Calculated properties

crystal  symmetry  system  theory  theoretical electronic band gap [eV]  experiment
rhombohedral lead tin cadmium sulfide (Pb2SnCd2S5)  R3m, no. 160  -  HSE03  0.96  -
rhombohedral intermetallic GaAl  R-3m, no. 166  -  MS2  0.00  -
orthorhombic palladium nickel silicide (PdNiSi2)  Pmm2, no. 25  (110) facet, 4.6 Å film  LDA  0.00  -
CdIn2Se4  I-42m  (101) surface, 5.3 Å film  HSE06@PBE  2.15  bulk CdIn2Se4 (P-42m): band gap = 1.55 eV (photocurrent spectral response in a photoelectrochemical cell)
monoclinic Pt2Ni4GeSi5  Pm, no. 6  -  r²SCAN  0.00  -
orthorhombic magnesium cadmium zinc oxide (MgCdZn2O4)  Amm2, no. 38  -  HSE  2.23  -
orthorhombic Ge2SSe  Pmc21, no. 26  two-dimensional (2D) nanosheet, 2 layers  HSE06@PBE  1.68  bulk Ge2SSe (alloy, Pnma): band gap = 1.38 eV (polarised absorption and photoreflectance)
Sn2Ge2S5Se3  -  two-dimensional (2D) nanosheet  HSE  1.13  -
GeSi2N4  P21/m  -  HSE  5.28  -
tetragonal K4OI2  I4/mmm, no. 139  -  GGA-PBE  1.29  -
tetragonal intermetallic Na2Zn  I4/mcm, no. 140  (101) facet, 11.2 Å film  PBE+D3(BJ)  0.00  -
trigonal hafnium oxide (HfO2)  P-3m1, no. 164  two-dimensional (2D) nanosheet, 1 layer  GGA-PBEsol  4.82  bulk HfO2 (phase not stated): band gap = 5.8 eV (approximate value)
tetragonal strontium zirconium titanium oxide (Sr2ZrTiO6)  P4mm, no. 99  -  PBE0  4.84  -
trigonal indium gallium selenide (InGaSe2)  P3m1, no. 156  -  PBE+D3  0.33  -
B2 AlCo  Pm-3m  -  GGA-PBEsol  0.00  band gap = 0 eV (metallic, no gap)
orthorhombic lead selenide (PbSe)  Cmcm, no. 63  two-dimensional (2D) nanosheet, 2 layers  PBE0@PBE  2.21  bulk PbSe (halite, Fm-3m): band gap = 0.27 eV
trigonal NaK3Te2O6  P-3, no. 147  -  HSE  4.81  -
rhombohedral scandium gallium oxide (ScGaO3)  R3c, no. 161  -  GGA-PBE  3.42  -
hexagonal intermetallic NbCu  P63/mmc, no. 194  (11-20) facet, 8.0 Å film  GGA-PBEsol  0.00  -
MnP-type PdSi  -  (100) facet, 8.4 Å film  r²SCAN  0.00  bulk PdSi (B31, Pnma): band gap = 0 eV (a metal, no gap)
alpha-KHF2  I4/mcm, no. 140  -  HSE06@PBE  9.41  -
alpha-quartz SiO2  P3221, no. 154  (0001) facet, 5.4 Å film  HSE06@PBE  5.44  bulk SiO2 (quartz, P3121): band gap = 9.0 eV (approximate)
monoclinic ZnHg3Se2Te2  Cm, no. 8  -  r2SCAN+rVV10  0.00  -
galena (PbS)  Fm-3m  (001) surface, 15.0 Å film  GGA-PBE  0.87  bulk PbS (cubic, Fm-3m): band gap = 0.41 eV (298 K)